DFT (PBE) predicts that MoHfN<sub>2</sub> in P-6m2, #187 has a formation energy from the elements of -0.9 eV/atom. PBE+D3(BJ) predicts that tetradymite-type Sb<sub>2</sub>SeTe<sub>2</sub> ([11-20] axis strained by +3%, remaining dimensions unchanged) has a mean distance to the closest neighbouring atom of 2.990 Å, a shortest Te–X distance (X in the first shell) of 2.989 Å and a largest Te–ligand distance in the first coordination shell of 3.010 Å. r2SCAN meta-GGA predicts that YLaAl2O6 in P-3m1 (on the lattice of YLuAl2O6) has a harmonic average of the effective mass of holes over crystal directions of 1.698 m_0. PW91 predicts that GaInAg<sub>2</sub>Se<sub>4</sub> in Ama2, #40 (remark: without LO-TO splitting) has a highest Γ-point phonon frequency of 239 cm^-1. DFT (PBE) predicts that monoclinic AlGaIn4P6 in Pm, No. 6 (+1.5% [100] uniaxial strain) has an average volume per atom of 25 Å^3/atom. DFT (PBE) predicts that zinc-blende Si<sub>0.5</sub>Ge<sub>0.5</sub> has a ν (Hill average) of 0.195, a H<sub>V</sub> (empirical estimate) of 8.482 GPa, a longitudinal acoustic velocity (polycrystalline average) of 6.263 km/s, a transverse elastic wave velocity in the polycrystal of 3.854 km/s and a Debye temperature from elastic wave velocities of 451.1 K. r2SCAN meta-GGA predicts that TiZrLaKO<sub>6</sub> in I-4, #82 (-1.5% isotropic strain within the (001) plane) has a unit cell dimension a of 5.538 Å, a c-axis length of 8.245 Å, a crystallographic density D<sub>x</sub> of 5.426 g cm⁻³, a mean distance to the closest neighbouring atom of 2.097 Å, a shortest O–X distance (X in the first shell) of 1.944 Å and a largest O–ligand distance in the first coordination shell of 2.111 Å. CHGNet 0.3.0 (machine-learned potential) predicts that WIn<sub>6</sub>O<sub>12</sub> in R-3, #148 (-1% strain applied along the [11-20] axis) has an average volume per atom of 13 Å^3/atom. As measured, unstrained WIn6O12 (R-3) has a volume of 12.19 Å³/atom (diffraction). DFT (PBEsol) gives NbTaO<sub>5</sub> in Cm, #8 a theoretical band gap of 1.8 eV. DFT (PBE) gives PtFeMn in Fmm2, #42 (-1.5% strain applied along the [001] axis) (remark: doubtful: the cell may not be fully relaxed) a strain averaged over the two transverse directions of 0.475 %. HSE06@PBE gives SiGeP<sub>2</sub>O in P2<sub>1</sub>, #4 ((010) plane strained biaxially by +1.5%, remaining dimensions unchanged) a theoretical minimum direct band gap of 2.366 eV. DFT (PBEsol) gives a sheet of MoS2 (+0.8% uniaxial strain in its plane, at right angles to a shortest lattice vector) (remark: without LO-TO splitting) a highest Γ-point phonon frequency of 471 cm^-1. LAK gives a sheet of Sb2Te3 a VBM depth below vacuum of 5.2 eV. r2SCAN meta-GGA predicts that VLiF<sub>4</sub> in I4<sub>1</sub>md, #109 has a net magnetization of 0.3 Bohr magnetons per atom. PBE+D4 predicts that AlGa<sub>2</sub>As<sub>3</sub> in Imm2, #44 ([010] axis strained by +3%, remaining dimensions unchanged) has a strain energy of 8.154 meV atom⁻¹ and an applied uniaxial stress (σ > 0 for tension) of 3.727 GPa. LDA+SOC predicts that MoSeTe in P-6m2, #187 (remark: doubtful) has a harmonic average of the effective mass of holes over crystal directions of 0.863 m_0.